DFT results

We ran DFT (LDA) on Cs2AgBiF6 [Fm-3m] (remark: without LO-TO splitting) and found that its ω_max(Γ) is 469 cm^-1. When TaNbVN₃ [Pm, No. 6] (-2.4% equibiaxial strain in (100)) is calculated with DFT-r2SCAN, the longest center-to-vertex distance in the Nb coordination polyhedron is 2.188 Å and the strain perpendicular to the (100) plane is 1.373 %. When a two-dimensional (2D) nanosheet of SnSc₂Se₄ is calculated with r²SCAN+rVV10, the formation energy is -1.44 eV per atom. We ran TPSS on Hg₃SSeTe [P3m1, No. 156] and found that its formation energy is -0.11 eV per atom. We ran DFT-r2SCAN on La₄Fe₃O₁₀ [I4/mmm, No. 139] and found that its D(E) averaged from about 0.4 eV below to about 0.4 eV above EF is 0.345 states/eV per atom and its electron spin polarization in an energy window around EF is -55.52 %. When TaNbSb₂O₁₀ [Pm, No. 6] is calculated with HSE06@PBE, the computed minimum direct energy gap is 3.347 eV. When InGa₂N₃ [P3m1, No. 156] (sheared by +2.25% between the [11-20] and [0001] axes) is calculated with GFN1-xTB (tight binding), the energy difference ΔE with respect to the unstrained lattice is 0.745 meV atom⁻¹ and the shear stress τ is 0.746 GPa. We ran DFT-PBE on Cd2SeS [P-4m2] (-0.75% biaxial strain in the (001) plane) and found that its frequency of the lowest Γ-point optical mode (negative values denote imaginary frequencies) is 47.41 cm^-1. We ran DFT-PBE on corundum-type diindium trioxide (+3.6% equibiaxial strain in (0001)) and found that its energy difference ΔE with respect to the unstrained lattice is 29.04 meV atom⁻¹ and its average in-plane stress (tensile positive) is 9.691 GPa. We ran DFT-PBEsol on CuCr₂S₂Te₂ [Cm, No. 8] (-0.75% equibiaxial strain in (100)) and found that its lattice constant a is 12.62 Å, its b lattice parameter is 7.212 Å, its unit cell dimension c is 7.313 Å, its mass per unit volume is 5.913 g/cc, its mean nearest-neighbour (NN) spacing is 2.349 Å and its shortest Cu–neighbor distance in the first coordination shell is 2.169 Å. We ran RPBE on cubic germanium(II) selenide and found that its atomic volume is 24.1 Å³ per atom. Measurements on GeSe (Pnma) find a volume of 22.57 Å³/atom (diffraction). We ran DFT-r2SCAN on YNb [R-3m] and found that its formation energy is 0.52 eV per atom. We ran DFT-PBEsol on PbZrO3 [Amm2] and found that its lattice constant a is 4.118 Å, its b lattice parameter is 5.864 Å, its unit cell dimension c is 5.995 Å, its mass per unit volume is 7.947 g/cc and its mean nearest-neighbour (NN) spacing is 2.097 Å. Experimentally, it has a = 4.134, b = 5.89, c = 5.897 Å (diffraction, on the paper's own axes). Experimentally, PbZrO3 (Pbam) has a density of 8.3 g/cm³. When HfMo₃N₄ [P2/m, No. 10] (-1% equibiaxial strain in (001)) is calculated with DFT-PBE, the D(E) averaged from about 0.2 eV below to about 0.2 eV above EF is 0.441 states/eV per atom, the energy difference ΔE with respect to the unstrained lattice is 4.329 meV atom⁻¹ and the average in-plane stress (tensile positive) is -6.531 GPa. When Ga₃N₂P [P3m1, No. 156] is calculated with DFT-PBEsol, the D(E) averaged from about 0.2 eV below to about 0.2 eV above EF is 0.069 states/eV per atom, the free-carrier plasma energy in the ab plane is 2.258 eV, the direction-averaged ρλ is 67.23 10⁻¹⁶ Ω m² and the resistivity–mean free path product in the basal plane is 55.01 10⁻¹⁶ Ω m². When PdCo₂ [C2/c, No. 15] is calculated with DFT-PBE, the magnetic moment per atom is 1.27 μB/atom. We ran r²SCAN+rVV10 on LaPdRuSn2 [I-4m2] and found that its D(E) averaged from about 0.2 eV below to about 0.2 eV above EF is 0.639 states/eV per atom. We ran HSE06@PBE on a sheet of Al3P2N and found that its computed Eg is 2.71 eV. We ran DFT (LDA) on trigonal tellurium [P3₁21, No. 152] and found that its elastic tensor component C44 is 49.14 GPa, its ν (Hill average) is 0.240, its longitudinal wave velocity of the polycrystalline aggregate is 3.335 km/s, its shear sound speed (polycrystalline) is 1.951 km/s and its θD^el is 202.6 K. Measurements on it find a C44 of 31.4 GPa (trigonal, single crystal), a Poisson's ratio of 0.33 (hexagonal), a longitudinal speed of sound of 2.61 km/s (hexagonal, 293 K), a transverse speed of sound of 1.41 km/s (polycrystal, 98% dense, ultrasonic pulse-echo) and a Debye temperature of 153 K (low temperature limit). When rock-salt ScSb [Fm-3m] is calculated with DFT-PBEsol, the D(E) averaged from about 0.2 eV below to about 0.2 eV above EF is 0.184 states/eV per atom, the average band velocity magnitude at EF is 6.847 10⁵ m/s, the ħω_p (directional average) is 3.065 eV and the direction-averaged ρλ is 36.72 10⁻¹⁶ Ω m². When CdZnS₂ [P3m1, No. 156] is calculated with DFT (LDA), the computed minimum direct energy gap is 1.108 eV. We ran PET-MAD-S 1.6 (machine-learned potential) on InGaAlN₃ [Cm, No. 8] (+1.2% [100] uniaxial strain) and found that its energy difference ΔE with respect to the unstrained lattice is 1.342 meV atom⁻¹ and its uniaxial stress σ (positive in tension) is 2.968 GPa. When W₄CoAg [R-3m, No. 166] is calculated with EAM (force field) (remark: doubtful: it relaxed to a cell whose proportions differ from the given one's by over 8%), the frequency of the lowest Γ-point optical mode (negative values denote imaginary frequencies) is -57.34 cm^-1. We ran DFT-PBE on rock-salt GaN [Fm-3m] and found that its atomic volume is 9.7 Å³ per atom. Measurements on GaN (P63mc) find a volume of 11.52 Å³/atom (diffraction).